Calculated properties

## orthorhombic Al<sub>4</sub>Cu<sub>2</sub>NiPt (Pmmm)
r2SCAN+rVV10 results
calculated band gap: 0.00 eV

## tetragonal Ti<sub>2</sub>ZrN<sub>3</sub> (I4/mmm)
GGA-PBEsol results
lattice constant a: 3.077 Å
lattice constant c: 13.01 Å
density: 6.173 g/cm³
mean distance to the nearest neighbour: 2.085 Å
shortest distance from Zr to its first shell of neighbours: 2.176 Å
longest distance from Zr to its first shell of neighbours: 2.212 Å

## Mg3Zn3S5Se (P3m1), -0.75% uniaxial strain along [11-20]
HSE06@PBE results
calculated smallest direct gap: 2.852 eV

## GeSe<sub>2</sub>, isolated sheet, in-plane strain: +3.2%, biaxial
r²SCAN results
energy relative to the unstrained cell: 22.99 meV/atom
mean in-plane stress, positive in tension: 2.883 N/m

## LiZnP (F-43m), +2.25% uniaxial strain along [110]
GGA-PBEsol results
lowest optical phonon at the zone centre (negative if imaginary): 217.1 cm⁻¹
mean electronic relative permittivity: 10.10
long-wavelength refractive index (mean over directions): 3.178

## B2 TiNi (Pm-3m)
GGA-PBEsol results
volume: 13.1 Å³ per atom
observed: TiNi (P21/m): volume = 13.64 Å³/atom (diffraction)

## orthorhombic CoCrBr<sub>4</sub> (Cmmm), at 6 GPa
r²SCAN results
density of states within about 0.2 eV of the Fermi level: 0.405 states/eV per atom
spin polarisation near the Fermi level: 100 %
largest spin moment on one atom: 3.130 μB

## trigonal InScYN<sub>3</sub> (P-3m1), ordered, space group P-3m1, 33% unlike pairs
optB88-vdW results
remark: doubtful: it includes the strain energy of another functional's geometry
energy relative to the P3m1 order: 0.047 meV/atom